Computed values

| crystal | space group | system | theory | remark | result | measured |
|---|---|---|---|---|---|---|
| niobium molybdenum nitride NbMoN2 | P-3m1, #164 | -1% isotropic strain within the (10-10) plane | DFT (PBEsol) | - | unit-cell edge length c 5.653 Å; ρ 8.990 g/cm3; mean nearest-neighbour distance 2.164 Å; minimum first-shell distance around Mo 2.155 Å; largest Mo–ligand distance in the first coordination shell 2.160 Å; (10-10) out-of-plane strain 0.798 % | - |
| C1 N4 V5 | R-3m, #166 | -1% isotropic strain within the (11-20) plane | DFT (r2SCAN) | - | unit-cell edge length c 35.25 Å; ρ 6.250 g/cm3; mean nearest-neighbour distance 2.022 Å; minimum first-shell distance around N 2.023 Å; largest N–ligand distance in the first coordination shell 2.109 Å; (11-20) out-of-plane strain 0.739 % | - |
| CuAu-ordered InGaSb2 | - | uniaxial strain ∥ [100]: +1.2% | DFT (PBEsol) | - | unit-cell edge length c 6.289 Å; ρ 5.602 g/cm3; mean nearest-neighbour distance 2.710 Å; minimum first-shell distance around Sb 2.677 Å; largest Sb–ligand distance in the first coordination shell 2.807 Å; average Poisson strain -0.330 % | - |
| r-BN | R3m | - | rVV10 | doubtful | unit-cell edge length c 9.865 Å | a = 2.504, c = 10.01 Å (rhombohedral, hexagonal axes) |
| B6 P1 | R-3m, #166 | -2% isotropic strain within the (10-10) plane | DFT (PBEsol) | - | unit-cell edge length c 11.56 Å; ρ 2.709 g/cm3; mean nearest-neighbour distance 1.740 Å; minimum first-shell distance around P 1.886 Å; largest P–ligand distance in the first coordination shell 1.910 Å; (10-10) out-of-plane strain 0.770 % | unstrained B6 P1 (rhombohedral, R-3m): a = 5.992, c = 11.861 Å (ceramic, hexagonal setting, powder X-ray diffraction); unstrained B6 P1 (boron carbide type, R-3m): density = 2.597 g/cm³ (300 K, X-ray) |
| lithium silver selenide LiAgSe | P4/nmm, #129 | -2% isotropic strain within the (001) plane | DFT (PBEsol) | doubtful: the k-mesh, or the interpolation on it, may be too coarse | unit-cell edge length c 6.634 Å; ρ 6.368 g/cm3; mean nearest-neighbour distance 2.590 Å; minimum first-shell distance around Ag 2.701 Å; largest Ag–ligand distance in the first coordination shell 3.028 Å; (001) out-of-plane strain 1.757 % | - |
| yttrium nickel boride YNi4B | P6/mmm, #191 | +3.6% isotropic strain within the (10-10) plane | DFT (r2SCAN) | - | unit-cell edge length c 7.130 Å; ρ 7.280 g/cm3; mean nearest-neighbour distance 2.250 Å; minimum first-shell distance around B 2.030 Å; largest B–ligand distance in the first coordination shell 2.074 Å; (10-10) out-of-plane strain -2.633 % | - |
| manganese iron silicide MnFe2Si | R-3m, #166 | +1.5% isotropic strain within the (11-20) plane | DFT (PBE) | doubtful | unit-cell edge length c 9.843 Å; ρ 7.257 g/cm3; mean nearest-neighbour distance 2.410 Å; minimum first-shell distance around Mn 2.429 Å; largest Mn–ligand distance in the first coordination shell 2.461 Å; (11-20) out-of-plane strain -0.965 % | - |
| cadmium antimonide CdSb | P4/mmm, #123 | - | DFT (r2SCAN) | doubtful | unit-cell edge length c 11.97 Å | - |
| Ge3 Si1 | R3m, #160 | -2% isotropic strain within the (10-10) plane | DFT (PBE) | - | unit-cell edge length c 19.32 Å; ρ 4.578 g/cm3; mean nearest-neighbour distance 2.416 Å; minimum first-shell distance around Ge 2.397 Å; largest Ge–ligand distance in the first coordination shell 2.465 Å; (10-10) out-of-plane strain 0.959 % | - |
| InAl5Sb6 | P31m | -1.2% biaxial strain in the (10-10) plane | DFT (PBE) | - | unit-cell edge length c 7.219 Å; ρ 4.426 g/cm3; mean nearest-neighbour distance 2.689 Å; minimum first-shell distance around Al 2.662 Å; largest Al–ligand distance in the first coordination shell 2.705 Å; (10-10) out-of-plane strain 0.810 % | - |
| copper zinc chromium oxide CuZnCr4O8 | I-4m2, #119 | +3.6% isotropic strain within the (100) plane | DFT (PBEsol) | - | unit-cell edge length c 8.314 Å; ρ 5.332 g/cm3; mean nearest-neighbour distance 1.972 Å; minimum first-shell distance around Zn 1.969 Å; largest Zn–ligand distance in the first coordination shell 1.999 Å | - |
| intermetallic LaIn6 | P4/nbm, #125 | uniaxial strain ∥ [100]: -1.5% | DFT (PBEsol) | - | unit-cell edge length c 8.570 Å; ρ 7.506 g/cm3; mean nearest-neighbour distance 2.925 Å; minimum first-shell distance around In 2.735 Å; largest In–ligand distance in the first coordination shell 3.446 Å; average Poisson strain 0.270 % | - |
| Sn3SiO8 | R-3 | -3% biaxial strain in the (10-10) plane | DFT (PBE) | - | unit-cell edge length c 8.649 Å; ρ 7.062 g/cm3; mean nearest-neighbour distance 1.903 Å; minimum first-shell distance around Si 1.793 Å; largest Si–ligand distance in the first coordination shell 1.867 Å; (10-10) out-of-plane strain 2.170 % | - |
| C1 N1 Nb1 Zr1 | P4/mmm, #123 | uniaxial strain ∥ [100]: -0.5% | DFT (PBEsol) | - | unit-cell edge length c 4.537 Å; ρ 7.685 g/cm3; mean nearest-neighbour distance 2.237 Å; minimum first-shell distance around Nb 2.237 Å; largest Nb–ligand distance in the first coordination shell 2.269 Å; average Poisson strain 0.132 % | - |
| hafnium niobium titanium oxide Hf2NbTiO8 | P-42m, #111 | -1.5% isotropic strain within the (001) plane | DFT (PBEsol) | doubtful: the cells may be in different spin or electronic states, so their differences needn't come from the stated change | unit-cell edge length c 4.990 Å; ρ 8.472 g/cm3; mean nearest-neighbour distance 1.954 Å; minimum first-shell distance around Ti 1.865 Å; largest Ti–ligand distance in the first coordination shell 1.865 Å; (001) out-of-plane strain 0.575 % | - |